Computed values

trigonal MoSeTe (P-3m1) was studied in PBE+D3(BJ), where its calculated smallest valence-to-conduction band gap at the same k-point equals 1.278 eV. BaSrZr2O6 (P4/mmm) was studied in PBE0@PBE, where its calculated smallest valence-to-conduction band gap at the same k-point equals 5.911 eV. Janus SnSSe ([11-20] axis strained uniaxially by +3.6%) was studied in HSE06 hybrid DFT, where its calculated smallest valence-to-conduction band gap at the same k-point equals 1.656 eV. Within PBE0@PBE, tetragonal Ga₄NP₃ (P-4m2) (applied [100]–[001] shear of +6.75%) is found to have a calculated smallest valence-to-conduction band gap at the same k-point of 1.785 eV. Within HSE06@PBE, monoclinic Zn₂SiGeP₄ (Pc) (+2.4% (010) biaxial strain) is found to have a calculated smallest valence-to-conduction band gap at the same k-point of 1.836 eV. Within HSE06@PBE, orthorhombic Zr₂PbCaO₆ (Amm2) (at 4 GPa) is found to have a calculated smallest valence-to-conduction band gap at the same k-point of 4.318 eV. rock-salt RbBr (Fm-3m) (+3% (110) biaxial strain) was studied in GW (G₀W₀@PBE), where its calculated smallest valence-to-conduction band gap at the same k-point equals 6.494 eV. Experiment gives unstrained RbBr (Fm-3m) a band gap of 7.7 eV (single crystal). Within mBJ, cubic Rh₂CoO₄ (Fd-3m) (+2% (001) biaxial strain) is found to have a calculated smallest valence-to-conduction band gap at the same k-point of 2.427 eV. trigonal Cs₃Sb₂Cl₉ (P321) (-1.5% (11-20) biaxial strain) was studied in PBE0@PBE, where its calculated smallest valence-to-conduction band gap at the same k-point equals 3.811 eV. In the lab, unstrained Cs3Sb2Cl9 (orthorhombic beta phase, Pnma) shows an optical gap of 2.98 eV (UV-vis diffuse reflectance). orthorhombic InBN₂ (Cmm2) was studied in r2SCAN+rVV10, where its calculated smallest valence-to-conduction band gap at the same k-point equals 0.343 eV. trigonal SnBa₃I₈ (P3m1) was studied in LDA (VWN), where its calculated smallest valence-to-conduction band gap at the same k-point equals 1.813 eV. Within DFT (PBEsol), Cs2CuAsBr6 (Fm-3m) is found to have a calculated smallest valence-to-conduction band gap at the same k-point of 1.280 eV. Within GW (G₀W₀@PBE), trigonal BiMgInH₆ (P3m1) is found to have a calculated smallest valence-to-conduction band gap at the same k-point of 1.865 eV. monoclinic FeAs₄ (C2/c) (+3% (100) biaxial strain) was studied in DFT (PBEsol) (remark: doubtful: the gap is so narrow that the bands may be crossed or inverted), where its calculated smallest valence-to-conduction band gap at the same k-point equals 0.220 eV. cubic AlP (F-43m) (fixed AlAs cell) was studied in HSE06@PBE, where its calculated smallest valence-to-conduction band gap at the same k-point equals 2.876 eV. As measured, unstrained AlP (zincblende, F-43m) has a smallest direct gap of 3.62 eV (298 K). rhombohedral GaLiF₄ (R-3m) was studied in r2SCAN+D3(BJ), where its calculated smallest valence-to-conduction band gap at the same k-point equals 5.354 eV. monoclinic GeHf₂N₄ (P2₁/m) was studied in DFT (PBE), where its calculated smallest valence-to-conduction band gap at the same k-point equals 1.530 eV. CuPt-ordered GaP₀.₅As₀.₅ (R3m) was studied in DFT-LDA, where its calculated smallest valence-to-conduction band gap at the same k-point equals 0.920 eV. When GaP0.5As0.5 (alloy, F-43m) is measured, the smallest direct gap is 2.04 eV (polycrystal, 1e+17 carriers per cm³, 300 K, electroreflectance). BaAgAs (P63/mmc) was studied in SCAN, where its calculated smallest valence-to-conduction band gap at the same k-point equals 0.197 eV. Within HSE06 hybrid DFT, rutile GeO₂ (+1.5% (001) biaxial strain) is found to have a calculated smallest valence-to-conduction band gap at the same k-point of 2.605 eV. As measured, unstrained GeO2 (rutile, P42/mnm) has a band gap of 4.68 eV. Within DFT (PBE), tetragonal NbTaK₂O₆ (P4mm) (+1% (001) biaxial strain) is found to have a calculated smallest valence-to-conduction band gap at the same k-point of 2.314 eV. monoclinic ordered Ta₀.₇₅Nb₀.₂₅N (C2) (applied [010]–[100] shear of +2.25%) was studied in rev-vdW-DF2, where its calculated smallest valence-to-conduction band gap at the same k-point equals 0.778 eV. orthorhombic KNa₂S₃ (Amm2) ([100] axis strained uniaxially by +2.25%) was studied in vdW-DF-cx, where its calculated smallest valence-to-conduction band gap at the same k-point equals 1.554 eV. tetragonal TaLuO₄ (P-4m2) (at 4.5 GPa) was studied in GW (G₀W₀@PBE) (remark: doubtful: the step to a band edge, which was taken from another method's bands, may not hold here), where its calculated smallest valence-to-conduction band gap at the same k-point equals 2.438 eV.